Simulation summary

optB88-vdW gives ZnCuAgSr (R3m, no. 160) a DOS within ~0.2 eV of EF of 0.437 states/eV per atom and a Fermi velocity averaged over the Fermi surface of 7.526 10⁵ m/s.
DFT-HSE06 predicts that dinickel germanide (Ni2Ge) (P63/mmc, no. 194) has a DOS within ~0.2 eV of EF of 0.415 states/eV per atom.
DFT-HSE06 predicts that V2HfScP2 (I4mm, no. 107) has a DOS within ~0.2 eV of EF of 0.285 states/eV per atom, a VRH shear modulus G of 108.5 GPa, a polycrystalline Young's modulus (Hill) of 269.9 GPa, an elastic constant C11 of 266.2 GPa, an elastic constant C12 of 161.7 GPa and an elastic constant C13 of 94.90 GPa.
DFT-PBEsol predicts that SnInAg2Ba (I-4m2, no. 119) has a DOS within ~0.2 eV of EF of 0.533 states/eV per atom, a VRH shear modulus G of 20.37 GPa, a polycrystalline Young's modulus (Hill) of 54.24 GPa, an elastic constant C11 of 82.00 GPa, an elastic constant C12 of 24.74 GPa and an elastic constant C13 of 50.10 GPa.
DFT (LDA) gives V2ZrHfGe2 (I4mm, no. 107) a DOS within ~0.2 eV of EF of 0.558 states/eV per atom.
DFT (LDA) gives IrLu (P63/mmc, no. 194) (under uniaxial strain of +1.2% in the [0001] direction) a DOS within ~0.2 eV of EF of 0.939 states/eV per atom and a Fermi velocity averaged over the Fermi surface of 3.461 10⁵ m/s.
DFT-PBEsol predicts that Sr2LaNi (P4mm) has a DOS within ~0.2 eV of EF of 1.044 states/eV per atom, a Fermi velocity averaged over the Fermi surface of 2.372 10⁵ m/s, a VRH shear modulus G of 10.36 GPa, a polycrystalline Young's modulus (Hill) of 27.39 GPa, an elastic constant C11 of 64.52 GPa and an elastic constant C12 of 7.29 GPa.
HISS predicts that tungsten diphosphide (WP2) (Cmc21, no. 36) ((001) in-plane biaxial strain of -1%) has a DOS within ~0.2 eV of EF of 0.122 states/eV per atom, an E(ε) − E(0) of 4.339 meV/atom and an average in-plane stress (σxx + σyy)/2 (tensile > 0) of -4.900 GPa.
DFT (LDA) predicts that MgAg2 (C2/c) has a DOS within ~0.2 eV of EF of 0.263 states/eV per atom.
DFT-r2SCAN gives TaNi6Sn (P4/mmm) a DOS within ~0.2 eV of EF of 0.546 states/eV per atom.
DFT-r2SCAN predicts that InAu2CuSb2 (P-4m2, no. 115) has a DOS within ~0.2 eV of EF of 0.301 states/eV per atom, an intraband plasma frequency ωp (isotropic average) of 4.455 eV, a Drude plasma frequency for light polarized in the basal plane of 4.377 eV, an unscreened plasma frequency along c of 4.606 eV, a ρ0λ averaged over transport directions of 20.56 10⁻¹⁶ Ω m² and an ab-plane ρ × λ of 20.82 10⁻¹⁶ Ω m².
vdW-DF-cx gives Ni2GeS4 (I-42m, no. 121) a DOS within ~0.2 eV of EF of 0.803 states/eV per atom.
DFT-r2SCAN gives ScGeS (P4/nmm, no. 129) (cell parameters taken from YGeS) a DOS within ~0.2 eV of EF of 0.349 states/eV per atom, an intraband plasma frequency ωp (isotropic average) of 5.330 eV, a Drude plasma frequency for light polarized in the basal plane of 6.447 eV, an unscreened plasma frequency along c of 1.452 eV, a ρ0λ averaged over transport directions of 16.25 10⁻¹⁶ Ω m² and an ab-plane ρ × λ of 11.42 10⁻¹⁶ Ω m².
DFT-HSE06 gives Si2Al3 (R-3m, no. 166) a DOS within ~0.2 eV of EF of 0.338 states/eV per atom.
DFT-r2SCAN gives BaIr (R-3m) (at 6 GPa) (remark: doubtful) a DOS within ~0.2 eV of EF of 0.707 states/eV per atom.
DFT-HSE06 predicts that ThCr2Si2-type Co2SrSi2 ((001) in-plane biaxial strain of +1%) has a DOS within ~0.2 eV of EF of 0.206 states/eV per atom, an E(ε) − E(0) of 2.245 meV/atom and an average in-plane stress (σxx + σyy)/2 (tensile > 0) of 2.297 GPa.
optB88-vdW gives GaGe2SbSe5 (P3m1, no. 156) (cell parameters taken from ScGe2SbSe5) a DOS within ~0.2 eV of EF of 0.333 states/eV per atom.
optB88-vdW gives Ag2Zn (I4/mmm) (+1.2% biaxial strain in the (100) plane) a DOS within ~0.2 eV of EF of 0.285 states/eV per atom, a Fermi velocity averaged over the Fermi surface of 11.63 10⁵ m/s, an E(ε) − E(0) of 1.171 meV/atom and an average in-plane stress (σxx + σyy)/2 (tensile > 0) of 0.655 GPa.
HSEsol gives Al4Ru (P-6m2, no. 187) (cell parameters taken from AgAl4) a DOS within ~0.2 eV of EF of 0.381 states/eV per atom.
DFT (LDA) predicts that LaZr2Zn (P4/mmm) has a DOS within ~0.2 eV of EF of 0.766 states/eV per atom and a Fermi velocity averaged over the Fermi surface of 3.203 10⁵ m/s.
WC predicts that SrYPt2 (Amm2) has a DOS within ~0.2 eV of EF of 0.461 states/eV per atom and a Fermi velocity averaged over the Fermi surface of 5.001 10⁵ m/s.
DFT-PBEsol predicts that Al2CuIrRu2 (F222, no. 22) has a DOS within ~0.2 eV of EF of 0.834 states/eV per atom, an intraband plasma frequency ωp (isotropic average) of 2.492 eV and a ρ0λ averaged over transport directions of 20.19 10⁻¹⁶ Ω m².
OFR2 gives PtRu2 (P63/mmc, no. 194) a DOS within ~0.2 eV of EF of 1.154 states/eV per atom.
DFT-PBEsol predicts that Al6Zn2Co (P-62m, no. 189) has a DOS within ~0.2 eV of EF of 0.396 states/eV per atom.
DFT-r2SCAN predicts that Zn4Pd2GaAl (P-6m2) has a DOS within ~0.2 eV of EF of 0.221 states/eV per atom.
Measurements on Ir (Fm-3m) find a product of resistivity and mean free path of 3.8 10⁻¹⁶ Ω m² (film, 295 K, by Fuchs' model, Fuchs-Sondheimer fit of resistivity against thickness). r2SCAN+D3(BJ) gives fcc Ir (Fm-3m) a DOS within ~0.2 eV of EF of 0.874 states/eV per atom, a Fermi velocity averaged over the Fermi surface of 8.206 10⁵ m/s, an intraband plasma frequency ωp (isotropic average) of 10.90 eV and a ρ0λ averaged over transport directions of 3.701 10⁻¹⁶ Ω m².
r2SCAN+rVV10 predicts that CuSr2I6 (C2/m, no. 12) has a DOS within ~0.2 eV of EF of 0.351 states/eV per atom, a spin polarisation near the Fermi level of -56.53 % and a maximum atom-resolved spin moment of 0.361 μB.
DFT-r2SCAN predicts that Ni2Co3Fe (P2/m, no. 10) has a DOS within ~0.2 eV of EF of 0.823 states/eV per atom, a spin polarisation near the Fermi level of -66.81 % and a maximum atom-resolved spin moment of 2.921 μB.
AM05 gives Zr2P2O (C2/m) a DOS within ~0.2 eV of EF of 0.178 states/eV per atom.
DFT-r2SCAN gives TaW2C2 (Immm) a DOS within ~0.2 eV of EF of 0.309 states/eV per atom.
DFT-r2SCAN gives Ta2TiB4 (Immm, no. 71) a DOS within ~0.2 eV of EF of 0.174 states/eV per atom.
optB88-vdW gives A15 AuTa3 (Pm-3n, no. 223) ((001) in-plane biaxial strain of +1%) a DOS within ~0.2 eV of EF of 1.487 states/eV per atom, an E(ε) − E(0) of 4.782 meV/atom and an average in-plane stress (σxx + σyy)/2 (tensile > 0) of 4.166 GPa.